Computed values

RhPS in P213 by PBE0 → calculated band gap 2.93 eV
monoclinic Sn2GeS2Se4 in #12 by r2SCAN+D3(BJ)-ATM → calculated band gap 0.63 eV
rhombohedral BeCd3S2Te2 in #160, (11-20) slab, 10.5 Å film by hybrid DFT (HSE06) → calculated band gap 2.14 eV
monoclinic Ta4W3Mo4 in #12, (1 0 0) slab, 14.3 Å film by PBEsol+DMFT → calculated band gap 0.00 eV
rhombohedral Sc4Ni2ZnGa in #166, (10-10) slab, 5.3 Å film by DFT (PBEsol) → calculated band gap 0.00 eV
Zr2TiSi2 in P4/mbm, (100) surface, 6.8 Å film by HISS → calculated band gap 0.00 eV
orthorhombic Pd3Ag4 in #71, (1 0 0) slab, 4.2 Å film by HSEsol → calculated band gap 0.00 eV
monoclinic RhPoAt in #12, atomically thin sheet, 2 layers by N12-SX → calculated band gap 0.91 eV
orthorhombic ZrSnS2Se2 in #31, atomically thin sheet, 2 layers by HSE06+D3(BJ) → calculated band gap 0.66 eV
WCrB2 in I41md, (100) surface, 6.0 Å film by hybrid DFT (HSE06) → calculated band gap 0.00 eV
monoclinic Cd4HgS4Se in #8, (0 1 0) slab, 6.2 Å film by hybrid DFT (HSE06) → calculated band gap 2.39 eV
hexagonal Mg3Ir2PtIn3 in #189, (10-10) slab, 6.6 Å film by DFT (PBEsol) → calculated band gap 0.00 eV
monoclinic La6GeSe5 in #12, (0 1 0) slab, 19.3 Å film by HISS → calculated band gap 0.00 eV
PdTi2Ge2 in P4/mbm, (100) surface, 9.6 Å film by optB88-vdW → calculated band gap 0.00 eV
tetragonal YbNi2Ge2 in #139, (1 0 0) slab, 4.0 Å film by rev-vdW-DF2 (remark: 4f levels left out) → calculated band gap 0.00 eV; vs measured: bulk YbNi2Ge2 (I4/mmm): band gap 0 eV (a metal, no gap)
rhombohedral ZrSHBr in #160 by HSE06+D3(BJ) → calculated band gap 2.84 eV
monoclinic Mg2SnGe2O8 in #12 by evGW0@r2SCAN → calculated band gap 5.57 eV
cubic LiNbIrAl in #216, (1 1 0) slab, 6.5 Å film by HISS → calculated band gap 0.00 eV
CsLuTe2 in R-3m, (11-20) surface, 6.6 Å film by hybrid DFT (HSE06) → calculated band gap 1.88 eV
Mo2Zn in P-3m1, (10-10) surface, 11.5 Å film by r2SCAN+D3(BJ) → calculated band gap 0.00 eV
NbRhAl2 in P4/mmm, (110) surface, 10.4 Å film by hybrid DFT (HSE06) → calculated band gap 0.00 eV
rhombohedral ordered In0.875Ga0.125Se in #160, atomically thin sheet, 2 layers by HISS → calculated band gap 2.14 eV
hexagonal Ni3In2 in #194 by hybrid DFT (HSE06) → calculated band gap 0.00 eV
trigonal Rh2Pt in #164, (0001) slab, 6.6 Å film by DFT (PBEsol) → calculated band gap 0.00 eV
monoclinic Sb8SeS5Te6 in #8 by rev-vdW-DF2 → calculated band gap 0.30 eV
CaZn2GaSi in I-4m2 by mBEEF → calculated band gap 0.00 eV
tetragonal MgY2Sc in #99, (1 1 0) slab, 9.9 Å film by HISS → calculated band gap 0.00 eV
monoclinic NiAuSn4 in #14, (0 1 0) slab, 12.7 Å film by DFT (PBEsol) → calculated band gap 0.00 eV
K2CaSn2S4 in C2/m, (100) surface, 6.5 Å film by HISS → calculated band gap 2.55 eV
orthorhombic NiAuSn2 in #59, (1 0 0) slab, 7.7 Å film by HSE03 → calculated band gap 0.00 eV
cubic RuSn in #221, (1 1 0) slab, 9.0 Å film by vdW-DF3-opt1 → calculated band gap 0.00 eV
tetragonal Ta8Ni in #139, (1 1 0) slab, 20.2 Å film by hybrid DFT (HSE06) → calculated band gap 0.00 eV